compound; space group; system; theory; result; experiment
AlBAs2; R3m; -; r2SCAN; calculated min. direct gap 0.868 eV; -
Al2 Ga2 In1 Sb5; Imm2, orthorhombic; -; PBE0; calculated min. direct gap 1.623 eV; -
4H-silicon carbide; P6_3mc, hexagonal; +1% biaxial strain in the (10-10) plane; HSE03; calculated min. direct gap 4.108 eV; unstrained SiC (cubic, F-43m): smallest direct gap 6.0 eV (300 K)
Ga5 In1 Sb6; P3m1, trigonal; -; B3LYP; calculated min. direct gap 0.604 eV; -
H1 Na2 Rb1 Te1; P4/mmm, tetragonal; -; LMBJ; calculated min. direct gap 3.945 eV; -
Al3 As1 P1 Sb1; C222_1, orthorhombic; at 4.5 GPa; r2SCAN+D3(BJ); calculated min. direct gap 1.457 eV; -
hexagonal diamond Si; P63/mmc; -; GW (G0W0@r2SCAN); calculated min. direct gap 1.796 eV; Si (diamond, Fd-3m): smallest direct gap 3.4 eV (approximate)
MgCdSTe; Pmm2; -4.5% biaxial strain in the (001) plane; r2SCAN; calculated min. direct gap 1.373 eV; -
Ba1 Mg2 O3; Immm, orthorhombic; -; DD-r2SCANH; calculated min. direct gap 6.123 eV; -
monoclinic BaCO3; P21/m; -; LDA; calculated min. direct gap 4.397 eV; -
Ba1 F5 Sc1; P4/mmm, tetragonal; on the lattice of BaYF5; evGW0@r2SCAN; calculated min. direct gap 9.497 eV; -
Al1 As4 In4 P1; Imm2, orthorhombic; at 3 GPa; HSE06; calculated min. direct gap 1.210 eV; -
Ga2 Ge1 Te1; I-42d, tetragonal; +3% biaxial strain in the (001) plane, other dimensions held; CAM-B3LYP; "calculated min. direct gap 2.582 eV; strain energy per atom 17.64 meV/atom; average in-plane normal stress (+ tensile, − compressive) 3.296 GPa"; -
Al1 In2 P3; Imm2, orthorhombic; -; HSE06; calculated min. direct gap 2.135 eV; -
ordered ZnSe0.125Te0.875; P-4m2, tetragonal; -; GW (G0W0@r2SCAN); calculated min. direct gap 2.211 eV; -
Ba2 Mg1 O8 V2; R-3m, rhombohedral; -; DD-r2SCANH; calculated min. direct gap 6.748 eV; -
Al3 As5 B1 Ga1; R3m, rhombohedral; -2.25% biaxial strain in the (0001) plane; RS-DDH; calculated min. direct gap 0.928 eV; -
F6 Li1 Rb1 Zr1; P312, trigonal; on the lattice of CsLiZrF6; PBEsol; calculated min. direct gap 7.222 eV; -
Bi1 Br1 Ca1 S2; C2/m, monoclinic; +3% biaxial strain in the (010) plane; WC; calculated min. direct gap 2.088 eV; -
rock salt barium oxide; Fm-3m, cubic; +1.6% uniaxial strain along [001]; HSE06; "calculated min. direct gap 3.266 eV; strain energy per atom 1.535 meV/atom; longitudinal stress in uniaxial tension (+) or compression (−) 1.413 GPa"; unstrained BaO (NaCl type, Fm-3m): smallest direct gap 3.98 eV (single crystal, 2 K, direct gap at X point)
Na2HgSe2; I4/mmm; +0.8% biaxial strain in the (001) plane; GW (G0W0@r2SCAN); calculated min. direct gap 3.200 eV; -
magnesium sulfide; R3m, rhombohedral; -; LDA; calculated min. direct gap 3.081 eV; -
Al1 B2 Ga2 Sb5; Cm, monoclinic; -; HSE06; "calculated min. direct gap 0.684 eV; directionally averaged hole effective mass (harmonic mean) 0.162 m_0"; -
Al1 Ga2 N3; I-4m2, tetragonal; -2.25% biaxial strain in the (110) plane, other dimensions held; DD-RSH-CAM; calculated min. direct gap 4.701 eV; Al1 Ga2 N3 (alloy, P63mc): band gap 4.09 eV (film, photoluminescence peak)